Crystal, Symmetry, measured, Theory, Remark, Computed bandgap [eV]
AgMg3O12P3Pd, C2/c, -, G0W0 with spin-orbit coupling, -, 3.63
RuPdSi2, Pmma, -, DFT-PBEsol, -, 0.00
NdAlO3, I4/mcm, -, hybrid DFT (HSE06), 4f levels left out, 4.72
rhombohedral LaAlO3, R-3c, "band gap = 5.6 eV (single crystal, optical measurement)", DD-r²SCANH with spin-orbit coupling, -, 6.25
CuLa8Ni3O16, C2/m, -, r²SCAN+U, -, 1.29
As3GeLiSi2, Pnma, -, hybrid DFT (HSE06), -, 1.60
Li3NaO10Si4, C2/m, -, hybrid DFT (HSE06), -, 6.10
Na2Ba3Sr3Ca2B6N12, R-3m, -, hybrid DFT (HSE06), -, 3.31
In2RbTe4, P-1, -, r²SCAN+rVV10, -, 1.08
B4NbPbTa3, Immm, -, DFT (r2SCAN), -, 0.00
CoMnNb, Imma, -, DFT (r2SCAN), -, 0.00
Ca4EuO(BO3)3, Cm, -, hybrid DFT (HSE06), -, 3.48
AlPd2Sr2, Fdd2, -, DFT (r2SCAN), -, 0.00
La2Ag2Bi2Ta3Sb3O22, P23, -, DFT (r2SCAN), -, 1.93
K2ZnMo2O8, P-3m1, -, hybrid DFT (HSE06), -, 5.77
Ba4InO12Ta2Tl, P4/m, -, hybrid DFT (HSE06), -, 3.90
tricalcium phosphate, P21/c, -, DD-r²SCANH, -, 8.92
barium disilicate, P3121, -, hybrid DFT (HSE06), -, 5.93
CaO8P2Sn, C2/m, -, DD-RSH-CAM with spin-orbit coupling, -, 7.96
silicon disulfide, P42/nmc, -, HSE06+D3, -, 2.62
Ca3O9Sr2, C2/m, -, DFT (r2SCAN), -, 3.74
Hg4Li8PbSn3Te16, Pm, -, hybrid DFT (HSE06), -, 1.04
ClLaTe, Pnma, -, DD-r²SCANH with spin-orbit coupling, -, 1.68
Ba2MgTeS2, Pnma, -, r²SCAN+rVV10, -, 1.99
AcAs2Ni2, P4/nmm, -, DFT (r2SCAN), -, 0.00
radium telluride, Fm-3m, -, r²SCAN+rVV10, -, 2.16
RhSbSe, P213, -, DD-r²SCANH with spin-orbit coupling, -, 1.03
Nb2TeSe3I4, P-1, -, G0W0 with spin-orbit coupling, -, 1.30
Cs2K4S2Se, P-3m1, -, hybrid DFT (HSE06), -, 2.99
CCd2F2O3, Pbcn, -, hybrid DFT (HSE06), -, 4.14
rock-salt magnesium oxide, -, band gap = 7.6 eV, hybrid DFT (HSE06), -, 6.61
Bi4Co6O19, I23, -, DFT (r2SCAN), -, 0.00